Calculated properties

| Crystal | Symmetry | Case | expt. | Method | Remark | Result |
|---|---|---|---|---|---|---|
| δ-titanium mononitride | - | - | - | r²SCAN+D4 | the same as without the splitting, since it is a metal in r²SCAN+D4 | NAC-corrected ω_max at Γ 530 cm⁻¹ |
| CuFeSe2 | P-42m | - | - | revTPSS | - | spin magnetic moment of Fe 2.83 Bohr magnetons |
| L21 InZrPd2 | - | structure from r2SCAN relaxation | - | RPA | from hcp Zr and fcc In | enthalpy of formation -0.8 eV per atom |
| Pb2RbCl5 | P2_1/c, monoclinic | - | - | PBE | - | cell length b 8.345 angstrom; unit-cell edge length c 12.809 angstrom; lattice angle β 90.56 deg |
| rutile zinc difluoride | P4_2/mnm, tetragonal | - | bulk modulus = 105 GPa | SCAN | - | B0 124 GPa |
| thulium orthophosphate (TmPO4) | I4_1/amd, tetragonal | - | highest zone-centre phonon = 1065 cm⁻¹ (single crystal, 295 K, polarised Raman scattering) | vdW-DF2 | without LO-TO splitting | highest phonon wavenumber at q = 0 (without LO–TO splitting) 972 cm⁻¹ |
| TiFe | Pm-3m | - | C11 = 310 GPa (B2 (CsCl type), ultrasonic resonance and velocity), C12 = 86 GPa (B2 (CsCl type), ultrasonic resonance and velocity) | BLYP | - | G_iso 84.3 GPa; isotropic Young's modulus 219 GPa; polycrystalline Poisson's ratio ν 0.296; c11 352 GPa; c12 92.3 GPa; c13 92.3 GPa |
| B20 CoSi | P213 | - | - | PBEsol | - | spin magnetic moment of Co 0.00 Bohr magnetons |
| NbNi3 | Pmmn | - | formation enthalpy = -0.33 eV per atom (give or take 0.049, by calorimetry) | r²SCAN+D3 | - | enthalpy of formation -0.3 eV per atom |
| rocksalt barium selenide | Fm-3m, cubic | - | - | revPBE | - | G_iso 20.0 GPa; isotropic Young's modulus 49.9 GPa; polycrystalline Poisson's ratio ν 0.246; c11 70.8 GPa; c12 13.8 GPa; c13 13.8 GPa |
| Ni12LaB6 | Cmc2_1, orthorhombic | - | - | B3LYP | - | spin magnetic moment of Ni 0.00 Bohr magnetons |
| magnesium plumbide (Mg2Pb) | Fm-3m, cubic | - | a = 6.799 Å (antifluorite) | r²SCAN+D4 | - | lattice parameter a 6.806 angstrom |
| L10 titanium aluminide | - | - | - | r²SCAN+rVV10 | - | volume per atom 16 Å3/atom |
| Pb3Y5 | P6_3/mcm, hexagonal | - | - | vdW-DF3-opt2 | - | lattice parameter a 8.990 angstrom; unit-cell edge length c 6.585 angstrom |
| BaMnO3 | P63mc | - | BaMnO3 (P63/mmc): ordered moment = 1.31 μB (for Mn, 1.7 K, neutron powder diffraction) | revPBE+D3 | - | spin magnetic moment of Mn 2.22 Bohr magnetons |
| α-Zn2BaAs2 | - | structure from r2SCAN relaxation | - | an optimally tuned hybrid with spin-orbit coupling | - | calculated minimum vertical gap between the valence and conduction bands 0.74 eV |
| zincblende cadmium sulphide | - | - | band gap = 2.4 eV (sphalerite) | r²SCANh | - | calculated minimum vertical gap between the valence and conduction bands 2.13 eV |
| cubic BTO | Pm-3m, cubic | - | volume = 13.14 Å³/atom (298 K, diffraction) | RPBE | - | volume per atom 13 Å3/atom |
| MoNa3O4Cl | P4/nmm, tetragonal | - | - | HSE06+D3 | - | calculated band-gap energy 6.0 eV |
| hexagonal Mn5Si3 | P63/mcm | - | - | LAK | - | magnetic moment 1.9 μ_B/atom |
| Ag3CuS2 | I41/amd | - | a = 8.671, c = 11.757 Å (diffraction) | rev-vdW-DF2 | - | lattice parameter a 8.352 angstrom; unit-cell edge length c 12.316 angstrom |
| orthorhombic yttrium orthoferrite | - | - | - | HSE06 | - | enthalpy of formation -2.8 eV per atom |
| VCo3 | P63/mmc | - | - | revPBE+D3 | - | enthalpy of formation -0.2 eV per atom |
| rocksalt rubidium fluoride | - | - | volume = 22.43 Å³/atom (diffraction) | RPBE | - | volume per atom 26 Å3/atom |